Calculated properties

Al₂I₂SSe [P1̄] | rVV10 (remark: doubtful: it relaxed to a cell whose proportions differ from the given one's by over 8%) | volume 31.2 Å³ per atom
MoP [P-6m2] | OFR2 | volume 14.3 Å³ per atom [experiment: volume = 14.35 Å³/atom (diffraction)]
ZrSi [P21/m] | MS-PBEl | volume 17.6 Å³ per atom [experiment: ZrSi (Cmcm): volume = 17.49 Å³/atom (diffraction)]
CuPN2 [I-42d] | r2SCANh | volume 9.5 Å³ per atom
ZrMoRu [I4mm] | SOGGA | volume 16.4 Å³ per atom
AgCd₃Ta₆ [Amm2] | HSE06 | volume 18.8 Å³ per atom
Al2O3 [R3m], +3% biaxial strain in the (0001) plane | vdW-DF3-opt2 | volume 9.6 Å³ per atom [experiment: unstrained Al2O3 (R-3c): volume = 8.47 Å³/atom (300 K, diffraction)]
PtCoO2 [R-3m], at 15 GPa | r2SCAN | volume 9.8 Å³ per atom
Hg₂Pb₃SSe₄ [R3m] | PBEsol | volume 33.3 Å³ per atom
InAlO3 [R3m], +1% uniaxial strain along [11-20] | PET-OMAD-S (machine-learned potential) | volume 11.0 Å³ per atom
orthorhombic S₂Si, +1.5% uniaxial strain parallel to [100] | HSE06+D3 | volume 26.3 Å³ per atom [experiment: unstrained S2Si (Ibam): volume = 24.96 Å³/atom (diffraction)]
gamma-CsI₃Pb [Pnma], -2.4% uniaxial strain parallel to [100] | r2SCAN+rVV10 | volume 44.1 Å³ per atom [experiment: unstrained CsI3Pb (Pnma): volume = 44.39 Å³/atom (293 K, diffraction)]